Calculations on ZrSc$_2$S$_4$ [Cmmm, orthorhombic] with MACE-MPA-0 (machine-learned potential) yield an arithmetic mean of the Voigt and Reuss shear moduli of 49.62 GPa, a Hill-averaged Young's modulus of 122.0 GPa, a Poisson's ratio (Voigt–Reuss–Hill average) of 0.230, a longitudinal wave velocity of the polycrystalline aggregate of 6.178 km/s, a transverse sound velocity v$_t$ of the polycrystalline aggregate of 3.658 km/s and an elastic-constant Debye temperature T$_D$ of 446.0 K. Calculations on AlSc$_5$N$_6$ [Pmmm, orthorhombic] with PBEsol yield a volume per atom of 10.7 Å3/atom. Calculations on η-Sn$_4$Au [Ccce, orthorhombic] (+0.8% uniaxial strain parallel to [001]) with PBEsol yield a volume per atom of 25.0 Å3/atom. Experimentally, unstrained Sn4Au (Aea2) has a volume of 24.84 Å³/atom (diffraction). Calculations on GaAl$_3$In$_2$Zn$_2$Sr$_2$ [C2, monoclinic] with PBEsol yield a lowest q = 0 optical phonon frequency ν$_{opt}$ (minus sign if imaginary) of 65.60 cm-1. With MACE-MPA-0 (machine-learned potential), we obtain for full-Heusler Ru$_2$TiGe a volume per atom of 14.0 Å3/atom. Calculations on Si$_2$Ge$_3$C [Imm2, orthorhombic] (under 10 GPa pressure) with PBEsol yield a near-Fermi-level density of states (DOS, window half-width ≈ 0.2 eV) of 0.058 states/eV per atom. Calculations on Nb$_2$W$_2$CN [P3m1, trigonal] with optB86b-vdW yield a volume per atom of 13.2 Å3/atom. Calculations on WK$_2$O$_2$F$_4$ [C2/m, monoclinic] with optB88-vdW yield a ΔE$_f$ of -2.83 eV per atom. With SOGGA, we obtain for MoGaO$_4$F [P4/nmm, tetragonal] a computed band gap of 2.99 eV. With PBEsol, we obtain for Sm2ZnGa [P4/mmm] a net magnetization of 2.98 Bohr magnetons per atom. Calculations on magnesium metavanadate [C2/m, monoclinic] (biaxial ε$_∥$ = +0.8%, (001) plane) with PBEsol (remark: doubtful: this method may have relaxed the cell to another structure than the given one) yield an energy relative to the unstrained structure of 0.254 meV/atom and a mean biaxial stress (tension positive) of 0.401 GPa. Calculations on LiSrP [R-3m] with r2SCAN yield a Tr(κ$_L$)/3 at room temperature of 5.826 W/(m·K), a phonon thermal conductivity κ$_{ph}$ in the plane normal to c at room temperature of 6.879 W/(m·K), a κ$_L$,c(300 K) of 3.721 W/(m·K) and an average lattice thermal conductivity of the isotopically pure crystal at room temperature of 5.867 W/(m·K). Calculations on ZnBeTe$_2$ [P$\bar{4}$m2, tetragonal] (+0.75% uniaxial strain parallel to [001]) with PBEsol yield a static relative permittivity of 10.1. With HSE06, we obtain for Ti3C [R-3c] (on the lattice of Ti3O) a lowest q = 0 optical phonon frequency ν$_{opt}$ (minus sign if imaginary) of -159.8 cm-1. With PET-OMat-S (machine-learned potential), we obtain for Na$_2$GeBrCl$_3$ [Amm2, orthorhombic] (remark: doubtful: the cell and its end members may not have kept one structure) a mixing energy relative to Na$_2$GeBr$_4$ and Na$_2$GeCl$_4$ in the Cmmm structure of -5.221 meV/atom. With PET-OMat-S (machine-learned potential), we obtain for caesium hexachloroplumbate(IV) [P$\bar{3}$m1, trigonal] an elastic stiffness c11 of 19.29 GPa, an elastic stiffness c12 of 6.46 GPa, an elastic stiffness c13 of 1.78 GPa, an elastic stiffness c33 of 6.99 GPa and an elastic stiffness c44 of 0.07 GPa. Calculations on yuanjiangite (SnAu) (biaxial ε$_∥$ = -1.2%, (0001) plane) with PBEsol yield a volume per atom of 22.2 Å3/atom. When unstrained SnAu (P63/mmc) is measured, the volume is 22.35 Å³/atom (diffraction). Calculations on BiMoAs [C2/m, monoclinic] with PBEsol yield a near-Fermi-level density of states (DOS, window half-width ≈ 0.2 eV) of 0.649 states/eV per atom, an arithmetic mean of the Voigt and Reuss shear moduli of 23.95 GPa, a Hill-averaged Young's modulus of 63.51 GPa, a Poisson's ratio (Voigt–Reuss–Hill average) of 0.326, a longitudinal wave velocity of the polycrystalline aggregate of 3.115 km/s and a transverse sound velocity v$_t$ of the polycrystalline aggregate of 1.582 km/s. With r2SCAN, we obtain for RhRuZrSc [F$\bar{4}$3m, cubic] a near-Fermi-level density of states (DOS, window half-width ≈ 0.2 eV) of 0.334 states/eV per atom, an unscreened plasma energy averaged over polarisation directions of 3.780 eV and a directionally averaged resistivity–mean free path product of 19.66 10⁻¹⁶ Ω m². With MGGAC, we obtain for VHf$_2$Se$_4$Te$_2$ [P3m1, trigonal] a near-Fermi-level density of states (DOS, window half-width ≈ 0.2 eV) of 0.235 states/eV per atom, a spin polarization near E$_F$ of 64.17 % and a largest atomic spin magnetic moment of 1.718 μB. Calculations on Ga$_2$CuLiSe$_2$S$_2$ [C2, monoclinic] with HSE06 yield a D$_{calc}$ of 4.279 g/cm3, a ⟨d$_{NN}$⟩ of 2.347 angstrom, a lattice constant a of 7.839 angstrom, a b of 10.75 angstrom, a lattice parameter c of 5.529 angstrom and a lattice parameter β (conventional cell) of 134.0 deg. With r2SCAN, we obtain for scandium orthoniobate [Cmc2$_1$, orthorhombic] a volume per atom of 12.7 Å3/atom. With HSE06, we obtain for AlNi$_6$Zr [P4/mmm, tetragonal] a near-Fermi-level density of states (DOS, window half-width ≈ 0.2 eV) of 0.458 states/eV per atom. Calculations on NbLu$_3$O$_7$ [Cmcm, orthorhombic] with HSE06 yield a computed band gap of 4.37 eV. Experimentally, NbLu3O7 (alloy, Fm-3m) has a band gap of 3.8 eV (absorption edge in optical transmission).